Ti2Mo2C3N [#65]
functional: BEEF-vdW
enthalpy of formation: -0.57 eV atom⁻¹

β-NbNO, under biaxial strain of +1.5% in the (010) plane
functional: hybrid DFT (HSE06)
calculated minimum vertical band gap: 3.112 eV
strain energy per atom: 7.057 meV atom⁻¹
average of the two in-plane principal stresses (tension taken as positive): 6.982 GPa
measured: NbNO (P21/c): optical gap = 2.1 eV (at an unstated temperature, on a film)

Hf2MoVN2 [#6]
functional: DFT (r2SCAN)
λep: 0.433
electronic MFP λe (T = 300 K): 3.987 nm

Mg2Al2S3Te2 [#164], pressure: 3 GPa
functional: HSE06+D3
calculated minimum vertical band gap: 3.683 eV

Sc3InAl2N6 [#156]
functional: DFT (r2SCAN)
harmonic mean of the directional hole effective masses: 0.662 m0

Ti2InS [#160]
functional: hybrid DFT (HSE06)
enthalpy of formation: -0.84 eV atom⁻¹

Li6OTe2 [P-3m1]
functional: DFT (PBEsol)
softest optical mode frequency at q = 0 (negative if unstable): 91.50 cm^-1
average electronic part of the relative permittivity: 6.077
n∞ (orientational average): 2.465
birefringence (ne − no): 0.105

PdNi2Al [P4/mmm], -1.5% uniaxial strain along [001]
functional: DFT (r2SCAN)
unit cell dimension a: 3.642 Å
unit cell dimension c: 3.667 Å
ρ: 8.562 g/cc
mean NN distance: 2.575 Å
shortest Al–neighbor distance in the first coordination shell: 2.575 Å
longest Al–neighbour distance in the first coordination sphere: 2.584 Å

TaTiSiC3 [P3m1]
functional: DFT (r2SCAN)
ρ: 6.489 g/cc
mean NN distance: 1.980 Å
unit cell dimension a: 3.248 Å
unit cell dimension c: 8.207 Å
⟨d⟩ from the Ti site to its 4 NNs: 2.030 Å

AgAl2AsSe2 [I-4m2]
functional: DFT (r2SCAN)
average electron effective mass: 0.19 m0

Cs2NaAlBr6 [#225]
functional: r2SCAN+D3(BJ)-ATM
remark: doubtful
harmonic mean of the directional hole effective masses: 1.235 m0

In2AlP2As [#164]
functional: hybrid DFT (HSE06)
softest optical mode frequency at q = 0 (negative if unstable): 58.49 cm^-1

In2O3 [#12], under uniaxial strain of -1.5% in the [100] direction
functional: DFT (r2SCAN)
strain energy per atom: 0.958 meV atom⁻¹
uniaxial tensile stress (negative in compression): -1.657 GPa

TaZrB4 [P6/mmm]
functional: LAK
D(E) averaged from about 0.2 eV below to about 0.2 eV above EF: 0.220 states/eV per atom

Sc2AlHg [#225]
functional: WC
D(E) averaged from about 0.2 eV below to about 0.2 eV above EF: 0.872 states/eV per atom
mean Fermi speed: 2.693 10⁵ m/s

RbScZnBr4Cl2 [#5]
functional: SevenNet-l3i5+D3(BJ) (machine-learned potential)
bulk modulus K: 18 GPa

SrZn2P2 [P-3m1]
functional: r2SCAN+D3(BJ)
remark: doubtful: it includes the strain energy of another functional's geometry
enthalpy of formation: -0.84 eV atom⁻¹

Ba2RuSnO6 [#123]
functional: hybrid DFT (HSE06)
remark: doubtful
spin polarisation of the electronic states near the Fermi level: -98.96 %
polycrystalline shear modulus in the Voigt-Reuss-Hill approximation: 90.36 GPa
modulus of elasticity (Hill average): 231.0 GPa
elastic tensor component C11: 326.1 GPa
elastic tensor component C12: 111.2 GPa
elastic tensor component C13: 101.3 GPa

Sr2PdPtGe6 [#38]
functional: DFT (r2SCAN)
volume: 20.7 A^3/atom

Ca2LaNbO6 [#146], under biaxial strain of -1% in the (0001) plane
functional: DFT-LDA
calculated energy band gap: 3.77 eV

ZrCuNi3Ga [#160]
functional: r2SCAN+rVV10
enthalpy of formation: -0.36 eV atom⁻¹

Al3NPAs [#44]
functional: r2SCAN-L
calculated minimum vertical band gap: 0.728 eV

Ti2Ru3RhAl2 [#123]
functional: DFT (r2SCAN)
ρ: 8.332 g/cc
mean NN distance: 2.613 Å
unit cell dimension a: 3.031 Å
unit cell dimension c: 12.06 Å
⟨d⟩ from the Rh site to its 8 NNs: 2.616 Å

Zn5S2SeTe2 [I-4m2]
functional: Stillinger-Weber (force field)
elastic tensor component C44: 36.25 GPa
ν (Hill average): 0.329
speed of sound (longitudinal, polycrystalline): 5.093 km s⁻¹
aggregate shear-wave velocity VS: 2.570 km s⁻¹
Debye temperature derived from elastic moduli: 297.4 K

Ca3SeC3 [#65]
functional: PET-MAD-S 1.6+D3(BJ) (machine-learned potential)
softest optical mode frequency at q = 0 (negative if unstable): 49.56 cm^-1

BaAg2Sn2 [#69]
functional: WC
D(E) averaged from about 0.4 eV below to about 0.4 eV above EF: 0.398 states/eV per atom

ScBiAs2O8 [#30]
functional: DFT (r2SCAN)
ρ: 6.175 g/cc
mean NN distance: 1.802 Å
unit cell dimension a: 5.122 Å
lattice parameter b: 4.794 Å
unit cell dimension c: 11.65 Å
average distance from Bi to its 8 nearest neighbors: 2.450 Å

BaPdInZn2 [#107], with the lattice vectors of BaPdInSn2
functional: DFT (r2SCAN)
D(E) averaged from about 0.2 eV below to about 0.2 eV above EF: 0.646 states/eV per atom
free-carrier plasma energy averaged over all directions: 3.858 eV
unscreened plasma energy in the basal plane: 4.133 eV
c-axis Drude plasma frequency: 3.238 eV
ρ0λ averaged over transport directions: 18.20 10⁻¹⁶ Ω m²
in-plane ρ0 × λ (⊥ c): 15.09 10⁻¹⁶ Ω m²

Rb2NaLuF6 [#87]
functional: DFT (PBEsol)
elastic tensor component C33: 69.25 GPa
elastic tensor component C44: 13.24 GPa
ν (Hill average): 0.302
speed of sound (longitudinal, polycrystalline): 3.584 km s⁻¹
aggregate shear-wave velocity VS: 1.909 km s⁻¹
Debye temperature derived from elastic moduli: 247.5 K

Rb2NaCaF6 [#225], pressure: 3 GPa
functional: SCAN+rVV10
remark: doubtful: a missing or small moment may come from starting with too little spin, or none
D(E) averaged from about 0.2 eV below to about 0.2 eV above EF: 1.895 states/eV per atom

CoGa [#198]
functional: AM05
remark: doubtful
volume: 11.9 A^3/atom
measured: CoGa (Pm-3m): volume = 11.92 Å³/atom (diffraction)

SrCaBiSbO6 [R3]
functional: r2SCAN+D4
remark: doubtful: the cell and its end members may not have kept one structure
E_mix (ref. Ca2BiSbO6 and Sr2BiSbO6, both R3): 11.62 meV atom⁻¹